Computed values

rSCAN gives L21 TiAlCo2 (remark: doubtful) a net moment of 0.25 μB/atom. In experiments on TiAlCo2 (Fm-3m), the saturation moment per atom is 0.1875 μB (5 K, SQUID magnetometry).
EAM (force field) predicts that CoNiCu (P3m1) has a bulk modulus of 155 GPa.
PW91 gives a neutral silicon vacancy in BaLaAl2Si2 (P6/mmm) (calculated in a cell of 36 atoms) a density of states within about 0.4 eV of the Fermi level of 0.534 states/eV per atom.
r²SCAN gives a neutral aluminum vacancy (site 6 of 10) in RhPtCo3Al10 (Pm) (calculated in a cell of 30 atoms) a density of states within about 0.4 eV of the Fermi level of 0.369 states/eV per atom.